compound & space group & case & method & remark & result & experimental value \\
\hline
Pt-Cu compound Pt7Cu & #225 & Ge_Cu defect, 1 out of 4 & r2SCAN & - & density of states within about 0.4 eV of the Fermi level 1.065 states/eV per atom & - \\
Al5GaS6 & Cm & - & PBEsol+D3(BJ) & - & theoretical band gap 1.5 eV & - \\
hexagonal WN & #187 & Zr_W defect, 1 out of 18 & r2SCAN-L & doubtful: it includes the strain energy of another functional's geometry & substitution energy -3.7 eV & - \\
Nb2TaSiC4 & #156 & C_i× defect, calculated in a cell of 32 atoms & HSE06 & - & density of states within about 0.4 eV of the Fermi level 0.274 states/eV per atom & - \\
Pd8Au2Te & C2/m & - & r2SCAN & - & lattice constant a 14.28 Å; lattice constant b 4.118 Å; lattice constant c 6.123 Å; density 13.02 g/cm³; mean distance to the nearest neighbour 2.757 Å; β of the conventional cell 103.4 ° & - \\
Rh-In-Al compound Rh5InAl4 & #123 & - & LDA & - & theoretical band gap 0.0 eV & - \\
CuBS2 & I-42d & Pt substituting for B, 1 in 8 & optB86b-vdW & - & theoretical widest gap near the Fermi level 1.291 eV; theoretical gap between filled and empty levels 0.000 eV & CuBS2 (I-42d): optical gap 3.61 eV (at an unstated temperature, by diffuse reflectance, on a powder) \\
Hf5S6Se4 & #12 & 2D form, 2 monolayers & r2SCAN+D3(BJ) & - & cleavage energy 0.4 J/m² & - \\
Fe2Ir & Cmcm & - & PBEsol & not the ground state; doubtful & lowest optical phonon at the zone centre (negative if imaginary) 109.5 cm⁻¹ & - \\
TiVCoAl & F-43m & (110) surface, 6.3 Å film & LDA & - & theoretical band gap 0.0 eV & - \\
GaB4P4Sb & #44 & V_B× defect (site 3 of 4), calculated in a cell of 50 atoms & HSE06 & - & density of states within about 0.4 eV of the Fermi level 0.110 states/eV per atom & - \\
TaGaOCl4 & C2 & sheet, 1 layer & r2SCAN+rVV10 & - & formation energy -1.7 eV per atom & - \\